Simulation summary

HSE06 hybrid DFT gives HgSO4 in Pmn21 a calculated band gap of 3.21 eV. When it is measured, the band gap is 4.13 eV (298 K, UV-Vis-NIR transmittance). vdW-DF2 predicts that Tb3Fe5O12 in Ia-3d has a bulk modulus of 139 GPa. HISS gives KV2O13I3 in Ima2 (r2SCAN-optimized structure) a calculated band gap of 3.32 eV. r2SCAN0 gives perovskite TiYO3 a lattice constant a of 5.687 Å, a lattice constant b of 7.569 Å and a lattice constant c of 5.313 Å. Measurements on it find a = 5.679 Å (293 K, diffraction, on the paper's own axes). r2SCANh predicts that dhcp La has a lattice constant a of 3.800 Å and a lattice constant c of 12.197 Å. Experimentally, it has a = 3.77, c = 12.159 Å (hexagonal). revPBE predicts that orthorhombic perovskite HfSrO3 in Pnma has a volume of 14.2 Å³/atom. MS2 predicts that chalcopyrite ZnGeP2 (remark: without LO-TO splitting) has a highest zone-center phonon frequency of 407 cm-1. Measurements on ZnGeP2 (I-42d) find a highest zone-centre phonon of 399 cm⁻¹ (optical phonon spectroscopy). DFT-LDA predicts that AlSmO3 in Pnma has a bulk modulus of 206 GPa. Measurements on it find a bulk modulus of 198 GPa (perovskite, isotropic aggregate). r2SCAN+rVV10 predicts that beta-pyrochlore Os2CsO6 has a lattice constant a of 10.122 Å. When it is measured, a = 10.149 Å (β-pyrochlore). rVV10 gives spinel-type K2ZnC4N4 a bulk modulus of 21 GPa. BLYP gives rock-salt HfC in Fm-3m a formation energy of -0.90 eV/atom. Experiment gives it a formation enthalpy of -209.7 kJ/mol (fcc). LAK predicts that delta-YH2 in Fm-3m has a volume of 12.1 Å³/atom. When it is measured, the volume is 11.71 Å³/atom (diffraction). r2SCAN0 gives Cu2PbO2 in C2/c (r2SCAN-optimized structure) a calculated least direct gap of 2.61 eV. In experiments on it, the band gap is 1.7 eV (powder, optical measurement). G0W0@r2SCAN, plus r2SCAN's shift by spin-orbit coupling predicts that Sn2P2Se6 in P21/c (geometry optimized at the r²SCAN+rVV10 level) has a calculated least direct gap of 2.09 eV. In the lab, it shows a band gap of 1.73 eV (single crystal). rev-vdW-DF2 predicts that rock-salt EuSe has a bulk modulus of 48 GPa. In the lab, EuSe (Fm-3m) shows a bulk modulus of 53 GPa (cubic). QSGW predicts that Sr-åkermanite (Sr2MgSi2O7) in P-421m (on the r2SCAN structure) has a calculated band gap of 9.39 eV. In the lab, it shows an optical gap of 7.0 eV (roughly, between 10 K and room temperature, from the excitation spectra of Eu²⁺). BEEF-vdW gives Cu2MnIn in Fm-3m a lattice constant a of 6.280 Å. In the lab, it shows a = 6.206 Å (L21, 298 K). revPBE+D3 predicts that m-HfO2 has a calculated least direct gap of 4.18 eV. Experimentally, it has a smallest direct gap of 5.61 eV (monoclinic, powder, 300 K, diffuse reflectance). revPBE gives BiPdGd in F-43m a formation energy of -0.93 eV/atom. r2SCAN meta-GGA predicts that Re2Al in I4/mmm has a volume of 14.2 Å³/atom. DFT-LDA gives Mn3B4 in Immm a net magnetic moment of 0.25 μB/atom. revPBE predicts that fluorite CdF2 in Fm-3m has a static dielectric constant of 11.1. As measured, it has a static permittivity of 8.33 (fluorite, 298 K). B3LYP gives AlB2-type UB2 a volume of 11.6 Å³/atom. In experiments on it, the volume is 11.28 Å³/atom (diffraction). r2SCAN+D3 gives Na3AlF6 in P21/c a static dielectric constant of 5.8. Experimentally, Na3AlF6 (P21/c) has a static permittivity of 6 (bulk value). revPBE+D3 predicts that wurtzite CuH has a bulk modulus of 134 GPa. When it is measured, the bulk modulus is 72 GPa (wurtzite, powder, equation of state from earlier experiment). PBE0 predicts that GaDy4SbS9 in Aea2 has a formation energy of -1.75 eV/atom. SCAN predicts that CaAl2Si2O7(OH)2·H2O in Cmcm has a volume of 8.8 Å³/atom. In the lab, CaAl2Si2O7(OH)2·H2O (Cmcm) shows a volume of 8.88 Å³/atom (295 K, diffraction). HSEsol predicts that Cu2CeSi2 in I4/mmm has a net magnetic moment of 0.20 μB/atom. revPBE predicts that 2H-SnS2 in P-3m1 (remark: it relaxed far from the starting structure) has an electronic permittivity of 4.69. Experimentally, SnS2 (P-3m1) has an electronic permittivity of 7.6 (in the basal plane). vdW-DF2 gives CdYCsSe3 in Cmcm a volume of 34.5 Å³/atom. Experiment gives it a volume of 30.91 Å³/atom (153 K, diffraction). PBE0 gives ZnMn2O4 in I41/amd a highest phonon at Γ with LO-TO splitting of 744 cm⁻¹. optB86b-vdW gives Gd2O3 in Ia-3 a volume of 15.7 Å³/atom. Measurements on it find a volume of 15.70 Å³/atom (diffraction).